1. MoHgO₄ in No. 141: r2SCAN+D4 volume 14.8 Å³ per atom; vs measured: MoHgO4 (C2/c): volume 13.58 Å³/atom (diffraction)
2. NaGe2HO in P-3m1: r2SCAN+rVV10 electron effective mass 0.10 electron masses
3. AsSBr in No. 33: HSE06+D3 formation energy -0.30 eV per atom
4. ZnTe(110) surface in No. 216: r2SCAN surface energy 0.32 J/m²; vs measured: surface energy 0.56 J/m² ((110) face, fracture energy, fracture experiments)
5. AlAg₄O₂ in No. 166: r2SCAN density 8.51 g/cm³, energy above competing phases 17 meV/atom, cohesive energy 4.19 eV/atom, states at Fermi level 0.13 per eV per atom
6. half-Heusler RuZrSb: PBEsol resistivity at 300 K of a square wire 8 nm wide 67.1 μΩ cm
7. SnLaLi in No. 216: r2SCAN density 5.43 g/cm³, energy above competing phases 153 meV/atom, cohesive energy 3.56 eV/atom, states at Fermi level 0.11 per eV per atom
8. InMg₃ in No. 225, compare: structure: LDA volume in LDA 21.20 Å³ per atom, formation energy in LDA -0.064 eV per atom
9. Mo₂PdO₇ in No. 1: HSE06 formation energy -1.57 eV per atom
10. Be₃HgTe₄ in No. 121: r2SCAN, of the electrons alone refractive index 2.856, birefringence 0.087
11. PtBa₂ in No. 166: PBEsol with the coupling to phonons Sommerfeld coefficient γ 3.47 mJ/(mol K²)
12. ThAl3 in P63/mmc: phonons alone in PBEsol, at 300 K mean free path of electrons at 300 K 8.9 nm
13. Y₈Ge₅C₂ in No. 82: r2SCAN volume 22.1 Å³ per atom
14. Al₄NiLa in No. 63, compare: mixture: LDA volume in LDA 17.58 Å³ per atom, formation energy in LDA -0.557 eV per atom
15. Y₄S₅ in No. 87: r2SCAN, for the best-conducting or the mean polarisation energy of the lowest plasmon for the best-conducting or the mean polarisation 2.01 eV
16. CdBiO₂I in No. 36: vdW-DF3-opt2 volume 22.8 Å³ per atom
17. PtK₂P₂ in No. 63: r2SCAN formation energy -0.66 eV per atom
18. 2H-NiSrO₃: r2SCAN with independent particles and r2SCAN's gap, where absorption reaches 1 per μm (remark: by direct transitions alone, 0.45 eV above the indirect gap) photon energy at which absorption reaches 1 per μm 2.12 eV
19. CuLaGe₃ in No. 107: r2SCAN volume 19.7 Å³ per atom
20. scheelite-type VHoO₄: r2SCAN (remark: without LO-TO splitting) highest zone-center phonon 849 cm⁻¹; vs measured: VHoO4 (I41/amd): highest zone-centre phonon 891 cm⁻¹ (Raman)
21. InLaO₂ in No. 164: r2SCAN volume 24.2 Å³ per atom
22. orthorhombic HfCaO₃ in No. 62: r2SCAN magnetic moment 0.00 μB per atom
23. CoKCs₂H₆ in No. 225: r2SCAN density 3.79 g/cm³, energy above competing phases 6 meV/atom, cohesive energy 2.37 eV/atom
24. BAsO₃ in No. 198: r2SCAN formation energy -1.89 eV per atom